DFT results

## VWO2Cl4 (space group C2/c)
r2SCAN+U results
density: 3.69 g/cm³

## CuMnF6 (space group P-1)
r2SCAN+U results
remark: the magnetic order is undecided
net magnetic moment: 0.00 μB/atom

## FeCr2O8 (space group C2/m)
r2SCAN+U results
volume: 13.5 Å³/atom

## dilithium carbonate (space group P63/mcm)
PBE0 results
calculated band gap: 6.65 eV
measured: Li2CO3 (C2/c): optical gap 7.5 eV (roughly, between 7.1 and 7.6 eV by the onset's assumed shape, at 295 K, by reflection electron energy loss spectroscopy)

## PuSc4 (space group Amm2)
DFT-PBE results
density: 5.66 g/cm³
energy above competing phases: 14 meV/atom
cohesive energy: 3.95 eV/atom
states at Fermi level: 1.59 per eV per atom

## MoO2Cl2·H2O (space group Pmn21)
r2SCAN+D4 results
volume: 15.2 Å³/atom
measured: volume 15.51 Å³/atom (diffraction)

## HfIrGe (space group F-43m)
DFT-PBE results
volume: 19.5 Å³/atom

## Ni2RhPtSi2 (space group P-62m)
DFT (r2SCAN) results
formation energy: -0.64 eV/atom

## TaMoC (space group P21212)
DFT (r2SCAN) results
shear modulus: 158 GPa
Young's modulus: 403 GPa

## NbHTe2 (space group P63/mmc)
hybrid DFT (HSE06) results
calculated band gap: 1.57 eV

## HgCr2O4 (space group Fd-3m)
DFT (r2SCAN) results
volume: 11.7 Å³/atom
measured: volume 11.53 Å³/atom (293 K, diffraction)

## CrHfS3 (space group Pna21)
DFT (r2SCAN) results
formation energy: -1.31 eV/atom

## ordered Mg0.5Zn0.5Po (space group I-42d)
DFT (r2SCAN) results
volume: 34.2 Å³/atom

## Rb2Pb2Ge2O9 (space group Cmcm)
DFT (r2SCAN) results
calculated band gap: 1.67 eV

## PbTa2O5F2 (space group Fmm2)
hybrid DFT (HSE06) results
calculated band gap: 3.69 eV

## Rb2ThUO6 (space group P4/mmm)
DFT (r2SCAN) results
formation energy: -3.13 eV/atom

## La2OCl4 (space group P21/m)
r2SCAN+rVV10 results
net magnetic moment: 0.00 μB/atom

## Hg2MoO5 (space group P-1)
hybrid DFT (HSE06) results
calculated least direct gap: 3.09 eV

## HgVF6 (space group P-1)
r2SCAN+rVV10 results
remark: the magnetic order is undecided
net magnetic moment: 0.00 μB/atom

## ZnNiF6 (space group R-3)
DFT (r2SCAN) results
net magnetic moment: 0.00 μB/atom

## TiHCl (space group R-3m)
r2SCAN+rVV10 results
formation energy: -1.17 eV/atom

## V2RuOs (space group Fm-3m), no spin
DFT (r2SCAN) results
calculated band gap: 0.00 eV

## potassium monoferrite (space group I-42d)
r2SCAN+U results
lead of parallel spins over the best other order: -305 meV per magnetic atom

## FeCl3 (space group Cm)
r2SCAN+rVV10 results
calculated band gap: 0.53 eV